KSrI₃ in No. 127; PW91; ΔEf -1.88 eV per atom
BC8 silicon, (001)-plane biaxial strain: +3%; EDIP (force field) (remark: without LO-TO splitting); highest-frequency Γ mode without LO–TO splitting 565 cm-1; vs measured: unstrained Si (diamond cubic, Fd-3m): highest zone-centre phonon 520.4 cm⁻¹ (Raman spectroscopy)